DFT results

Task: estimate the r2SCAN+rVV10 result for a neutral Sr vacancy in Rb2SrCaAs2 in P-4m2 (24-atom cell).
Answer: calculated largest E_g near the Fermi energy 1.116 eV and calculated E_gap (HOMO-LUMO) 0.000 eV

Task: estimate the GGA-PBEsol result for substitutional Ru on the Mg site (Ru_Mg) in magnesium acetylide in P42/mnm, tetragonal (25% Ru).
Answer: calculated E_gap (HOMO-LUMO) 0.000 eV and calculated largest E_g near the Fermi energy 0.564 eV

Task: estimate the GGA-PBEsol result for Sc3InS6 in R3, rhombohedral.
Answer: calculated largest E_g near the Fermi energy 1.328 eV and calculated E_gap (HOMO-LUMO) 1.328 eV

Task: estimate the DFT-LDA result for a (0001) film of Mg4PdAu2 (about 15 Å thick (on the ordered crystal's own axes), with Ag for the outermost Mg).
Answer: density of states within about 0.2 eV of the Fermi energy 0.359 states/eV per atom

Task: estimate the GGA-PBEsol result for a neutral S-site vacancy (V_S) in AuAlS2 in P2/c, monoclinic (32-atom cell, from the pure elements).
Answer: ΔE_f 1.71 eV

Q: What does SG4 give for substitutional Ag on the Pd site (Ag_Pd) (site 3 of 3) in Y3Pd2Cu in P-3m1, trigonal (1 in 12)?
A: The density of states within about 0.4 eV of the Fermi energy is 0.689 states/eV per atom.

Task: estimate the rev-vdW-DF2 result for Mo2NbVSe8 in Pmm2, orthorhombic.
Answer: density of states within about 0.4 eV of the Fermi energy 0.594 states/eV per atom and maximum spin magnetic moment on a single atom 0.000 Bohr magnetons

Q: What does r2SCAN+SOC give for Ag4Al3 in R3m (remark: doubtful)?
A: The density of states within about 0.4 eV of the Fermi energy is 0.243 states/eV per atom.

Q: What does GGA-PBEsol give for RbGdO2 in R-3m, rhombohedral?
A: The unit-cell parameter a is 3.518 Å, the cell length c is 19.36 Å, the ρ_calc is 6.595 g/cm3, the ⟨d_NN⟩ is 2.477 Å and the minimum nearest-neighbour distance is 2.335 Å.
Experiment gives RbGdO2 (R-3m) a = 3.548, c = 19.58 Å (diffraction).

Task: estimate the r²SCAN result for a (100)-oriented surface of FeIr2 in C2/m, monoclinic (14.0 Å film) (remark: not the ground state; doubtful).
Answer: vacuum work function 5.04 eV

Task: estimate the r2SCAN+SOC result for a neutral Ca-site vacancy (V_Ca) in Ca2Au4Ga3Sn in P-4m2, tetragonal (30-atom cell, from the pure elements).
Answer: ΔE_f 3.28 eV

Task: estimate the r²SCAN result for the (110) surface of MnFe3Co in Imm2 (7.9 Å film) (remark: doubtful).
Answer: vacuum work function 4.97 eV

Task: estimate the HSE result for a (110)-oriented surface of Cs3H2F in I4/mmm, tetragonal (6.1 Å film).
Answer: calculated E_gap 3.12 eV

Task: estimate the GGA-PBEsol result for a neutral Pd-site vacancy (V_Pd) in LaPdAg2In4 in R-3m, rhombohedral (32-atom cell).
Answer: density of states within about 0.4 eV of the Fermi energy 0.433 states/eV per atom

Q: What does SCAN0 give for wolframite-type scandium tantalate?
A: The calculated largest E_g near the Fermi energy is 6.866 eV and the calculated E_gap (HOMO-LUMO) is 6.866 eV.

Q: What does optB88-vdW give for the (110) surface of YScIrZn in F-43m (7.1 Å film)?
A: The density of states within about 0.2 eV of the Fermi energy is 0.772 states/eV per atom.

Task: estimate the r²SCAN result for MnPt4Co3Ni in Imm2, orthorhombic.
Answer: magnetic moment per atom 1.27 Bohr magnetons per atom

Q: What does r²SCAN give for substitutional Ga on the C site (Ga_C) in SrMgC2O6 in R-3, rhombohedral (1 in 8)?
A: The net spin magnetisation per cell is 1 Bohr magnetons and the maximum spin magnetic moment on a single atom is 0.168 Bohr magnetons.

Q: What does MS1 give for the (010) surface of IrTe5 in C2/m (6.1 Å film)?
A: The calculated E_gap is 0.00 eV.

Task: estimate the BEEF-vdW result for the (100) surface of Ti2Co2Pd in P4/mbm (6.7 Å film).
Answer: density of states within about 0.2 eV of the Fermi energy 0.943 states/eV per atom

Q: What does GGA-PBEsol give for Cu substituting for Ni (5-fold site) in TiNi2Si3 in I4/mmm (1 in 16) (remark: doubtful: it relaxed to a cell whose proportions differ from the given one's by over 8%)?
A: The substitution energy is 1.53 eV.

Q: What does HSEsol give for a neutral K-site vacancy (V_K) in K2CuPbN6O12 in Fmmm, orthorhombic (44-atom cell)?
A: The net spin magnetisation per cell is 3 Bohr magnetons.

Task: estimate the r²SCAN result for a (11-20)-oriented surface of ZnHfN2 in R-3m, rhombohedral (6.6 Å film).
Answer: E_vac − E_VBM 4.60 eV

Task: estimate the HSE06+D3(BJ) result for a free-standing 2D crystal of ordered SnS0.25Se1.75 in Cm, monoclinic (2 layers) (remark: doubtful).
Answer: E_vac − E_VBM 6.49 eV

Q: What does r²SCAN give for rubidium manganese trichloride in P4/mbm, tetragonal (remark: not the ground state)?
A: The mean atomic volume is 25.8 Å³ per atom.

Task: estimate the r²SCAN result for InGaAlB2Sb5 in Cm, monoclinic.
Answer: average nearest-neighbor distance around Al (CN = 4) 2.660 Å and average nearest-neighbor distance around B (CN = 4) 2.359 Å

Q: What does SevenNet-l3i5 (machine-learned potential) give for VMn2Zn in P4/mmm, tetragonal (remark: doubtful: it relaxed to a cell whose proportions differ from the given one's by over 8%)?
A: The incompressibility is 131 GPa.

Task: estimate the GGA-PBEsol result for the (101) surface of TiAu2 in I4/mmm (15.8 Å film).
Answer: calculated E_gap 0.00 eV

Task: estimate the HSE result for substitutional Ni on the Nb site (Ni_Nb) in lithium niobite in P63/mmc, hexagonal (1 in 8).
Answer: calculated largest E_g near the Fermi energy 0.868 eV, calculated E_gap (HOMO-LUMO) 0.868 eV, net spin magnetisation per cell 3 Bohr magnetons and maximum spin magnetic moment on a single atom 1.228 Bohr magnetons

Q: What does HSE give for Ag2GeTe3 in Cmc21, orthorhombic?
A: The ρ_calc is 5.893 g/cm3, the ⟨d_NN⟩ is 2.645 Å, the unit-cell parameter a is 13.38 Å, the b-axis lattice constant is 7.760 Å, the cell length c is 7.288 Å and the average nearest-neighbor distance around Ge (CN = 4) is 2.617 Å.

Q: What does HISS give for the (111) surface of Ni8N in Fm-3m (4.1 Å film) (remark: doubtful)?
A: The magnetic moment per atom is 0.82 Bohr magnetons per atom.

Task: estimate the HSE result for a sheet of Hf2PtS3Se3.
Answer: unit-cell parameter a 3.672 Å, b-axis lattice constant 18.48 Å and distance between the outermost atomic planes 3.328 Å